Computed values

formula  space group  system  method  remark  result  expt.
Ba$_2$SnTiO$_6$  No. 225  -  HSE03  -  theoretical E$_{gap}$ 4.22 eV  -
PdLiAl4  R-3m  at 7.5 GPa  GGA-PBE  -  near-Fermi-level density of states (DOS, window half-width ≈ 0.2 eV) 0.348 states/eV per atom  -
Li$_7$Mn$_4$IrO$_{12}$  No. 5  -  LDA  doubtful: it includes the strain energy of another functional's geometry  enthalpy of formation -1.96 eV atom⁻¹  -
NbVO$_4$  No. 65  biaxial ε$_∥$ = +2.25%, (001) plane  optB86b-vdW  not the ground state; doubtful  near-Fermi-level density of states (DOS, window half-width ≈ 0.4 eV) 0.680 states/eV per atom  -
SiSn  Fm-3m  -  PET-MAD-S 1.6 (machine-learned potential)  -  Voigt–Reuss–Hill shear modulus 22.70 GPa; aggregate Young's modulus Y (VRH) 60.41 GPa; relative total energy (P3m1 phase taken as zero) 330.5 meV per atom; Poisson's ratio from the Hill-averaged bulk and shear moduli 0.331; speed of sound (longitudinal, polycrystalline) 4.081 km s⁻¹; transverse acoustic velocity v$_T$ in polycrystalline form 2.052 km s⁻¹  -
PbZnO$_2$  No. 129  biaxial ε$_∥$ = +1%, (001) plane  LDA  -  reciprocal of the direction-averaged inverse hole effective mass 0.809 m₀  -
elemental tin  No. 225  -2.4% strain applied along the [111] axis  PET-MAD-S 1.6 (machine-learned potential)  -  strain energy 1.627 meV per atom; σ (uniaxial, tension positive) -0.719 GPa  -
MgCo$_6$Ga$_6$  No. 191  -  GGA-PBEsol  -  volume 12.8 Å³/atom  -
SnWO$_5$  No. 31  -1.2% strain applied along the [001] axis  GGA-PBEsol  -  maximum distance from O to its first-shell neighbors 2.062 Å; mean lateral strain ε$_{lat}$ 0.327 %  -
RuVO4  Cmmm  -1.5% biaxial strain in the (001) plane  GGA-PBEsol  -  near-Fermi-level density of states (DOS, window half-width ≈ 0.2 eV) 0.621 states/eV per atom; strain energy 6.605 meV per atom; avg. in-plane stress (+ = tension) -6.462 GPa  -
FeAu2CdZn4  R-3m  -  GGA-PBEsol  -  volume 15.0 Å³/atom  -
PdSeS  No. 14  biaxial ε$_∥$ = -2.4%, (010) plane  GGA-PBEsol  -  unit cell dimension a 5.534 Å; b-axis lattice constant 8.083 Å; lattice parameter c 5.442 Å; density 5.934 g cm⁻³; average nearest-neighbour interatomic distance 2.263 Å; minimum distance from Pd to its nearest neighbors 2.300 Å  -
rock-salt zirconium(III) nitride  No. 225  -  LAK  -  volume 12.4 Å³/atom  volume = 11.99 Å³/atom (diffraction)
indium(II) selenide  No. 62  -  GGA-PBEsol  -  density 6.308 g cm⁻³; average nearest-neighbour interatomic distance 2.703 Å; unit cell dimension a 9.614 Å; b-axis lattice constant 3.938 Å; lattice parameter c 5.389 Å; shortest interatomic distance involving In 2.703 Å  InSe (phase not stated): density = 5.55 g/cm³
Cs$_2$SiTe$_4$  No. 2  -  GGA-PBEsol  -  volume 42.2 Å³/atom  -
TiSnSe4  -  sheet, +4.8% biaxial strain in its plane  LDA  doubtful  near-Fermi-level density of states (DOS, window half-width ≈ 0.2 eV) 0.307 states/eV per atom  -
Ca6ZrO8  Fm-3m  -  GGA-PBE  doubtful: it includes the strain energy of another functional's geometry  enthalpy of formation -3.02 eV atom⁻¹  -
Sr$_5$W$_5$Si$_6$  No. 8  -  GGA-PBEsol  -  enthalpy of formation 0.20 eV atom⁻¹  -
α-LiFeO2-type lithium indate  -  +2.4% biaxial (001) strain at constant perpendicular cell length  GGA-PBE  without LO-TO splitting  highest optical phonon frequency at Γ 472 cm^-1  -
TiCu  No. 166  -  GGA-PBEsol  -  volume 13.8 Å³/atom  TiCu (P4/mmm): volume = 14.08 Å³/atom (diffraction)
LaYRu$_4$Sb$_4$  No. 12  +0.75% strain applied along the [001] axis  GGA-PBE  -  near-Fermi-level density of states (DOS, window half-width ≈ 0.2 eV) 0.477 states/eV per atom; strain energy 0.363 meV per atom; σ (uniaxial, tension positive) 0.776 GPa  -
BeZn$_2$SSe$_2$  No. 156  -  r²SCAN  -  theoretical E$_{gap}$ 2.53 eV  -
Bi2S3  -  sheet  revPBE+D3  -  electron affinity (EA) 5.14 eV  -
Li2AgAl  Fm-3m  -  PET-MAD-S 1.6 (machine-learned potential)  without LO-TO splitting  highest optical phonon frequency at Γ 403 cm^-1  -